| Formula | Symmetry | Case | Method | Remark | Result | experiment |
|---|---|---|---|---|---|---|
| Co$_{6}$Ti$_{4}$MgLu | I4/mmm | - | PET-OMat-S (machine-learned potential) | without LO-TO splitting | top optical phonon 302 cm-1 | - |
| Ag$_{2}$MgBa | R$\bar{3}$m | - | BEEF-vdW | - | energy of formation -0.27 eV/atom | - |
| Al$_{4}$NiPtRh$_{2}$ | R$\bar{3}$m | shear strain of +3% between the [1$\bar{1}$00] and [0001] directions | r²SCAN | - | lowest optical phonon at the zone centre (negative if imaginary) 99.14 cm⁻¹ | - |
| Mg4SSe3 | R3m | - | PBEsol | - | computed band gap 2.54 eV | - |
| Cu$_{2}$GeS$_{2}$Se | Imm2 | under biaxial strain of +1% in the (001) plane | r²SCAN | - | computed band gap 0.00 eV | - |
| GaInSc$_{2}$N$_{4}$ | Pm | - | WC | - | volume 13.9 Å³/atom | - |
| Y3CuSnS7 | P63 | - | r²SCAN | - | volume 21.4 Å³/atom | - |
| BSi$_{2}$As | I$\bar{4}$2d | pressure: 1.5 GPa | HSE06 | - | computed band gap 0.59 eV | - |
| chalcopyrite copper gallium diselenide | - | under biaxial strain of +0.5% in the (100) plane | HSE06 | - | computed band gap 1.34 eV | unstrained CuGaSe2 (chalcopyrite, I-42d): band gap = 1.63 eV (298 K, one of two listed values) |
| ScVO4 | Cmcm | - | M08-SO | - | computed smallest direct gap 7.913 eV | ScVO4 (I41/amd): optical gap = 3.49 eV (77 K, lowest band of the luminescence excitation spectrum) |
| Cu$_{2}$BeBr$_{2}$Cl$_{2}$ | Fmm2 | - | GFN1-xTB (tight binding) | - | shear modulus (Hill average) 10.17 GPa; Young's modulus (Hill average) 27.31 GPa; highest zone-centre vibration of the computed cell 535.8 cm⁻¹; energy of mixing from BeCu2Cl4 and BeCu2Br4 in the I-42m structure -7.992 meV/atom; Poisson's ratio (Hill average) 0.343; longitudinal speed of sound in a polycrystal 3.372 km/s | - |
| SnAuW$_{4}$C$_{2}$ | P$\bar{6}$m2 | - | rVV10 | - | density of states within about 0.2 eV of the Fermi level 0.795 states/eV per atom | - |
| ordered Rb$_{0.5}$K$_{2.5}$P | P3m1 | - | rSCAN | - | mean electron mass 0.15 m_e | - |
| cuprous aluminum tetrachloride | I$\bar{4}$ | - | HSE06 | - | volume 27.9 Å³/atom | CuAlCl4 (Pna21): volume = 25.06 Å³/atom (293 K, diffraction) |
| Be$_{4}$Hg$_{2}$S$_{3}$Se$_{3}$ | P3m1 | - | PBEsol | - | hole mass (harmonic mean over directions) 0.614 m_e; shear modulus (Hill average) 35.11 GPa; Young's modulus (Hill average) 90.50 GPa; elastic constant C11 107.3 GPa; elastic constant C12 44.83 GPa | - |
| Cu$_{3}$SrBaO$_{5}$ | Amm2 | under biaxial strain of -3% in the (001) plane | MACE-MPA-0 (machine-learned potential) | without LO-TO splitting | top optical phonon 547 cm-1 | - |